With LDA, we obtain for Pb2CsCl5 [I4/mcm] a volumetric mass density of 5.462 g/cm^3, a nearest-neighbor distance averaged over all atoms of 2.877 Å, an a of 7.909 Å, a cell parameter along the c axis of 14.09 Å and a mean radius of the first coordination shell around the chlorine site of 2.865 Å. In experiments on it, a = 8.13, c = 14.767 Å (powder XRD).
With GGA-PBE, we obtain for SnZrBa2O6 [P4/mmm] (+2.4% biaxial strain in the (001) plane) an effective mass of electrons of 0.31 mₑ.
With SevenNet-l3i5 (machine-learned potential), we obtain for Ni5PtPd2 [P4/mmm] a lowest zone-centre optic mode frequency (negative when imaginary) of 84.39 cm-1.
Calculations on Ba5Bi3 [P63/mcm] with GGA-PBEsol yield a volume of 43.6 Å3/atom.